DFT results

Formula  Space group  Case  measured  Functional  Result
Ir2Si  Fm-3m  -  Ir2Si (Pnma): density = 17.066 g/cm³ (X-ray)  GGA-PBEsol  lattice parameter a 5.595 angstrom; D_calc 15.65 g/cm^3; average nearest-neighbor distance ⟨d_NN⟩ 2.423 angstrom
Ba2HfS4  I4/mmm  -  a = 4.834, c = 15.842 Å (powder X-ray diffraction)  r²SCAN  lattice parameter a 4.947 angstrom; lattice constant c 15.80 angstrom; D_calc 4.994 g/cm^3; average nearest-neighbor distance ⟨d_NN⟩ 2.675 angstrom; minimum distance from Ba to its nearest neighbors 3.092 angstrom; maximum first-shell Ba–neighbour separation r_max 3.512 angstrom
Cu3TaS2Te2  Cmm2  -  -  r²SCAN  lattice parameter a 7.975 angstrom; b-axis lattice constant 8.298 angstrom; lattice constant c 5.691 angstrom; D_calc 6.092 g/cm^3; average nearest-neighbor distance ⟨d_NN⟩ 2.395 angstrom; minimum distance from S to its nearest neighbors 2.305 angstrom
BaSr3S4  Cmmm  -  -  r²SCAN  lattice parameter a 8.694 angstrom; b-axis lattice constant 12.29 angstrom; lattice constant c 4.341 angstrom; D_calc 3.784 g/cm^3; average nearest-neighbor distance ⟨d_NN⟩ 3.043 angstrom; average bond length from Sr to its 6 closest atoms 3.053 angstrom
Li3SbS4  P-43m  -  -  r²SCAN  lattice parameter a 5.574 angstrom; D_calc 2.596 g/cm^3; average nearest-neighbor distance ⟨d_NN⟩ 2.384 angstrom; minimum distance from Sb to its nearest neighbors 2.354 angstrom; maximum first-shell Sb–neighbour separation r_max 2.354 angstrom
PtCu  Pmma  -  PtCu (hongshiite, R-3m): density = 15.63 g/cm³  r²SCAN  lattice parameter a 4.355 angstrom; b-axis lattice constant 2.794 angstrom; lattice constant c 4.421 angstrom; D_calc 15.97 g/cm^3; average nearest-neighbor distance ⟨d_NN⟩ 2.597 angstrom
ZnGa2STe2Se  P1  -  -  r²SCAN  lattice parameter a 5.763 angstrom; b-axis lattice constant 5.832 angstrom; lattice constant c 6.863 angstrom; D_calc 5.061 g/cm^3; average nearest-neighbor distance ⟨d_NN⟩ 2.426 angstrom; minimum distance from S to its nearest neighbors 2.314 angstrom
AlVO4  F-43m  -  -  HSE06  lattice parameter a 7.923 angstrom; D_calc 1.895 g/cm^3; average nearest-neighbor distance ⟨d_NN⟩ 1.696 angstrom
HfZrS2Te2  Cm  (100) plane strained biaxially by +2%  -  r2SCAN+D3(BJ)  lattice parameter a 13.98 angstrom; b-axis lattice constant 3.902 angstrom; lattice constant c 6.705 angstrom; D_calc 5.837 g/cm^3; average nearest-neighbor distance ⟨d_NN⟩ 2.666 angstrom; minimum distance from S to its nearest neighbors 2.524 angstrom
Sc2AsTe  P63/mmc  -  -  r²SCAN  lattice parameter a 3.977 angstrom; lattice constant c 13.35 angstrom; D_calc 5.314 g/cm^3; average nearest-neighbor distance ⟨d_NN⟩ 2.775 angstrom; minimum distance from Te to its nearest neighbors 2.983 angstrom; maximum first-shell Te–neighbour separation r_max 2.983 angstrom
Ti2AlC  R3m  -  Ti2AlC (211 MAX phase, P63/mmc): density = 4.1 g/cm³  r²SCAN  lattice parameter a 3.048 angstrom; lattice constant c 20.68 angstrom; D_calc 4.034 g/cm^3; average nearest-neighbor distance ⟨d_NN⟩ 2.297 angstrom; average bond length from C to its 6 closest atoms 2.100 angstrom
ZrRhNiCu  Pmmm  -  -  r²SCAN  lattice parameter a 3.610 angstrom; b-axis lattice constant 3.897 angstrom; lattice constant c 3.985 angstrom; D_calc 9.371 g/cm^3; average nearest-neighbor distance ⟨d_NN⟩ 2.656 angstrom; minimum distance from Rh to its nearest neighbors 2.656 angstrom
zinc-blende CdSe  F-43m  -  a = 6.077 Å (zinc blende), density = 5.66 g/cm³ (zinc blende)  HSE06  lattice parameter a 6.144 angstrom; D_calc 5.482 g/cm^3; average nearest-neighbor distance ⟨d_NN⟩ 2.660 angstrom; minimum distance from Cd to its nearest neighbors 2.660 angstrom; maximum first-shell Cd–neighbour separation r_max 2.660 angstrom
TiPtGe  P-6m2  -  -  r²SCAN  lattice parameter a 4.306 angstrom; lattice constant c 2.868 angstrom; D_calc 11.38 g/cm^3; average nearest-neighbor distance ⟨d_NN⟩ 2.613 angstrom; average bond length from Pt to its 3 closest atoms 2.486 angstrom
In3GaSe4  R3m  (0001) plane strained biaxially by +3%  -  r2SCAN+D3(BJ)  lattice parameter a 4.070 angstrom; lattice constant c 49.02 angstrom; D_calc 5.172 g/cm^3; average nearest-neighbor distance ⟨d_NN⟩ 2.626 angstrom; minimum distance from Ga to its nearest neighbors 2.560 angstrom; maximum first-shell Ga–neighbour separation r_max 2.621 angstrom
MgCdZn3S5  R3m  -  -  r²SCAN  lattice parameter a 3.904 angstrom; lattice constant c 48.33 angstrom; D_calc 3.851 g/cm^3; average nearest-neighbor distance ⟨d_NN⟩ 2.371 angstrom
Fr2RhF5  P4/mmm  (001) plane strained biaxially by -2%  -  r²SCAN  lattice parameter a 6.621 angstrom; lattice constant c 4.087 angstrom; D_calc 5.969 g/cm^3; average nearest-neighbor distance ⟨d_NN⟩ 2.273 angstrom; minimum distance from Rh to its nearest neighbors 1.977 angstrom; maximum first-shell Rh–neighbour separation r_max 2.043 angstrom
ZrAgCu4  F-43m  -  a = 6.96 Å (polycrystal, X-ray powder diffraction)  r²SCAN  lattice parameter a 6.935 angstrom; D_calc 9.028 g/cm^3; average nearest-neighbor distance ⟨d_NN⟩ 2.586 angstrom
MoPtAl2  P4/mmm  (001) plane strained biaxially by -3%  -  r²SCAN  lattice parameter a 4.042 angstrom; lattice constant c 3.530 angstrom; D_calc 9.932 g/cm^3; average nearest-neighbor distance ⟨d_NN⟩ 2.683 angstrom; minimum distance from Pt to its nearest neighbors 2.683 angstrom; maximum first-shell Pt–neighbour separation r_max 3.530 angstrom
Ag2Al2S3Se  C2  -  -  r²SCAN  lattice parameter a 11.93 angstrom; b-axis lattice constant 5.748 angstrom; lattice constant c 5.848 angstrom; D_calc 4.195 g/cm^3; average nearest-neighbor distance ⟨d_NN⟩ 2.351 angstrom; conventional-cell β 118.5 °
In2PbCl2Br2  C2/m  -  -  rVV10  lattice parameter a 15.95 angstrom; b-axis lattice constant 4.309 angstrom; lattice constant c 7.421 angstrom; D_calc 4.732 g/cm^3; average nearest-neighbor distance ⟨d_NN⟩ 3.010 angstrom; conventional-cell β 113.2 °
MgZn2O3  P3m1  +3% biaxial strain in the (0001) plane  -  r²SCAN  lattice parameter a 3.324 angstrom; lattice constant c 7.696 angstrom; D_calc 4.579 g/cm^3; average nearest-neighbor distance ⟨d_NN⟩ 1.985 angstrom; minimum distance from O to its nearest neighbors 1.980 angstrom; maximum first-shell O–neighbour separation r_max 2.011 angstrom
MgInAlO4  R3m  -  -  r²SCAN  lattice parameter a 3.280 angstrom; lattice constant c 25.11 angstrom; D_calc 4.900 g/cm^3; average nearest-neighbor distance ⟨d_NN⟩ 1.939 angstrom
Mg3CdZn4S8  P3m1  -  -  r²SCAN  lattice parameter a 3.919 angstrom; lattice constant c 25.75 angstrom; D_calc 3.410 g/cm^3; average nearest-neighbor distance ⟨d_NN⟩ 2.372 angstrom